First-principles data

We ran vdW-DF3-opt1 on InScY2N4 [No. 123] (+3% biaxial strain in the (001) plane, other dimensions held) (remark: without LO-TO splitting) and found that its top zone-centre optical mode is 482 1/cm. When PdRhTi4 [No. 123] is calculated with rev-vdW-DF2, the near-Fermi-level density of states (DOS, window half-width ≈ 0.2 eV) is 0.687 states/eV per atom. We ran OFR2 on YSi2 [No. 139] and found that its cell volume per atom is 21.5 Å^3/atom. Measurements on YSi2 (P6/mmm) find a volume of 17.53 Å³/atom (diffraction). We ran WC on Ta3Ru2In3 [P-62m] and found that its ΔHf is -0.06 eV per atom. We ran hybrid DFT (HSE06) on chalcopyrite GaInP2 and found that its cell volume per atom is 22.9 Å^3/atom. We ran MACE-MPA-0 (machine-learned potential) on AlSc2YO6 [No. 146] and found that its Hill-averaged shear modulus GH is 71.28 GPa, its polycrystalline Young's modulus (Hill) is 180.2 GPa, its max. Γ phonon freq. (computed cell) is 632.0 1/cm, its alloy formation enthalpy from the R-3 parent compounds YSc3O6 and YAl3O6 is 18.38 meV per atom, its ν (Hill average) is 0.264 and its isotropic aggregate VP is 7.522 km s⁻¹. When Co6N [No. 162] is calculated with hybrid DFT (HSE06) (remark: without LO-TO splitting), the top zone-centre optical mode is 574 1/cm. We ran MACE-MPA-0 (machine-learned potential) on La2P [I41/amd] and found that its K0 is 39 GPa. When BeCdZn2S4 [R3m] (-1.5% biaxial strain in the (0001) plane) is calculated with MACE-MPA-0 (machine-learned potential), the cell volume per atom is 19.7 Å^3/atom. We ran DFT (PBEsol) on antifluorite Mg2Si (+1% biaxial strain in the (111) plane) (remark: without LO-TO splitting) and found that its top zone-centre optical mode is 284 1/cm. As measured, unstrained Mg2Si (Fm-3m) has a highest zone-centre phonon of 266.9 cm⁻¹ (300 K, infrared-active TO mode). We ran OFR2 on YGe2 [No. 139] and found that its cell volume per atom is 22.4 Å^3/atom. We ran AM05 on Hg4MgSe2Te3 [No. 160] and found that its cell volume per atom is 32.5 Å^3/atom. We ran DFT (PBEsol) on Au2CaGeS4 [No. 23] (remark: doubtful: it relaxed to a cell whose proportions differ from the given one's by over 8%) and found that its ΔHf is -0.66 eV per atom. When In6PBi4Sb [No. 156] is calculated with hybrid DFT (HSE06) (remark: doubtful: it includes the strain energy of another functional's geometry), the ΔHf is -0.08 eV per atom. We ran DFT (r2SCAN) on VRb2AgO4 [No. 121] (at 2.5 GPa) and found that its length of lattice vector a is 6.877 Å, its c-axis length is 6.075 Å, its mass per unit volume is 4.551 g cm⁻³, its average distance from each atom to its closest neighbor is 2.054 Å and its average distance from the Ag site to its 4 nearest neighbors is 2.457 Å. When PbCd2SeTe2 [Cm] (-1.5% uniaxial strain along [010]) is calculated with DFT (r2SCAN), the length of lattice vector a is 15.47 Å, the lattice parameter b is 4.471 Å, the c-axis length is 6.700 Å, the mass per unit volume is 5.860 g cm⁻³, the average distance from each atom to its closest neighbor is 2.779 Å and the minimum first-shell coordination distance d_min of Te is 2.834 Å. We ran vdW-DF-cx on Pd5Ag2Cu [I4/mmm] and found that its theoretical VBM–CBM gap is 0.00 eV. When CdSnSeTe [No. 186] is calculated with GW (G0W0 from r2SCAN), the theoretical min. direct gap is 0.987 eV. When Pd2ZnSi2 [No. 12] is calculated with DFT (r2SCAN), the length of lattice vector a is 5.507 Å, the lattice parameter b is 6.933 Å, the c-axis length is 4.382 Å, the mass per unit volume is 6.946 g cm⁻³, the average distance from each atom to its closest neighbor is 2.473 Å and the average bond length from Pd to its 9 closest atoms is 2.610 Å. We ran PET-OMAD-S (machine-learned potential) on Ge4SeTe3 [No. 123] (remark: without LO-TO splitting) and found that its top zone-centre optical mode is 143 1/cm. When CdGe2I6 [No. 12] is calculated with r2SCAN+rVV10, the minimum optical phonon frequency ω_min at the Γ point (imaginary modes negative) is 37.09 1/cm. We ran HSEsol+SOC on CaLa2GeO [P4/mmm] (on the lattice of CaLa2SnO) and found that its theoretical VBM–CBM gap is 0.00 eV. When La2YCuO6 [P2/m] is calculated with DFT (PBEsol) (remark: doubtful), the mean high-frequency relative permittivity is 6.166 and the directionally averaged long-wavelength refractive index is 2.483. We ran DFT (r2SCAN) on ScY5N4 [No. 12] and found that its mass per unit volume is 5.121 g cm⁻³, its average distance from each atom to its closest neighbor is 2.358 Å, its length of lattice vector a is 18.18 Å, its lattice parameter b is 3.448 Å, its c-axis length is 5.973 Å and its β (conventional cell) is 109.2 degrees.